1. MgIn2SeSTe2 (space group Cm): HSE crystal density 4.631 g cm⁻³, mean NN distance 2.587 Å
2. intermetallic Ti<sub>6</sub>NbAl<sub>5</sub> (space group P2/m): r²SCAN mean Nb-site bond distance (CN = 12) 2.859 Å
3. intermetallic V<sub>2</sub>Fe<sub>3</sub>Ni<sub>3</sub> (space group Pmmm): r²SCAN (remark: doubtful) calculated band gap 0.00 eV
4. SrMg2Sb2O8 (space group P-3), on the lattice of SrMg2P2O8: GGA-PBEsol electron effective mass m* 0.45 m_e
5. Fe3Co4Pd3 (space group P3m1): HSEsol net magnetization 1.82 Bohr magnetons per atom
6. Ga<sub>2</sub>Al<sub>3</sub>BAs<sub>6</sub> (space group Cm), +1.2% biaxial strain parallel to (010): EV93 direction-averaged hole mass m<sub>h</sub> (harmonic mean) 0.200 m_e
7. intermetallic Co<sub>7</sub>Cu (space group Fm-3m): PBEsol+DMFT largest long-lived d-shell local moment in the paramagnetic state 0.915 Bohr magnetons, highest instantaneous on-site magnetic moment of the d electrons 1.643 Bohr magnetons, quasiparticle mass enhancement factor m*/m<sub>b</sub> 2.627
8. C10H8N3O6V (space group C2): HSE06+D3(BJ) calculated band gap 4.12 eV
9. Pb<sub>3</sub>SiC<sub>6</sub> (space group R3m): vdW-DF calculated band gap 0.00 eV
10. TiFe<sub>6</sub>Ge<sub>4</sub>Si<sub>2</sub> (space group P6/mmm), uniaxially strained by +3% along [1-100]: GGA-PBEsol (remark: doubtful) N(E) within ~0.4 eV of E<sub>F</sub> 0.964 states/eV per atom, largest local magnetic moment (spin contribution) 1.427 Bohr magnetons, E<sub>strained</sub> − E<sub>unstrained</sub> 8.982 meV per atom, longitudinal stress in uniaxial tension (+) or compression (−) 7.202 GPa
11. Mg2Ti4CN (space group P-3m1): PET-OMAD-S (machine-learned potential) volume 14.6 Å³ per atom
12. intermetallic Y<sub>2</sub>ZrIr<sub>3</sub> (space group P4/mmm), +2% biaxial strain parallel to (001): r²SCAN a-axis lattice constant 3.348 Å, cell parameter along the c axis 10.55 Å, crystal density 11.87 g cm⁻³, mean NN distance 2.892 Å, shortest Zr–neighbor distance in the first coordination shell 2.826 Å, distance from zirconium to the furthest atom in its first coordination sphere 2.826 Å
13. C20H18N4 (space group P-1): r2SCAN+D3(BJ) lowest Γ-point phonon frequency excluding acoustic modes (imaginary reported as negative) 59.55 1/cm
14. In<sub>2</sub>GaAlP<sub>4</sub> (indium gallium aluminum phosphide) (space group R3m): DFT-LDA (remark: doubtful: it includes the strain energy of another functional's geometry) formation energy per atom -0.32 eV atom⁻¹
15. C<sub>20</sub>H<sub>20</sub>F<sub>6</sub>O<sub>4</sub>PS<sub>12</sub> (space group P-1), uniaxially strained by -1.5% along [010]: r2SCAN+D3(BJ) N(E) within ~0.4 eV of E<sub>F</sub> 0.067 states/eV per atom
16. W, uniaxially strained by -0.75% along [111]: GGA-PBEsol volume 15.6 Å³ per atom; vs expt.: unstrained W (Im-3m): volume 15.85 Å³/atom (298 K, diffraction)